DFT results

As measured, NbYO4 (C2/c) has an optical gap of 4.4 eV (at an unstated temperature, from Tauc plots of transmittance, on a single crystal).
Task: estimate the GGA-PBEsol result for NbYO4 [Cmmm, no. 65] (P = 5 GPa).
Answer: computed band gap 2.25 eV

Task: estimate the GGA-PBEsol result for VLaO3 [Imma, no. 74] (lattice fixed to that of YVO3).
Answer: mean distance to the nearest neighbour 2.012 Å and mean distance from the La site to its 5 nearest neighbours 2.456 Å

Q: What does rev-vdW-DF2 give for Cr2OSI2 [Pmm2, no. 25]?
A: The volume is 22.9 Å³/atom.

Task: estimate the r²SCAN result for IrTi3Si4 [Pm, no. 6] (ε_biax = -1.6% in the (001) plane).
Answer: computed band gap 0.00 eV

Task: estimate the PET-OMat-S (machine-learned potential) result for AlIn6N5As2 [R3m, no. 160].
Answer: volume 18.4 Å³/atom

Task: estimate the r²SCAN result for Ti5V3Si8 [Cmmm] (+3% uniaxial strain along [001], other dimensions held).
Answer: mean distance to the nearest neighbour 2.573 Å, shortest distance from Si to its first shell of neighbours 2.546 Å and longest distance from Si to its first shell of neighbours 2.881 Å

Q: What does SevenNet-0 (machine-learned potential) give for WHfO5 [Amm2, no. 38]?
A: The volume is 14.6 Å³/atom.

Task: estimate the MACE-MPA-0 (machine-learned potential) result for EuSiSb2 [P3m1, no. 156].
Answer: bulk modulus 29 GPa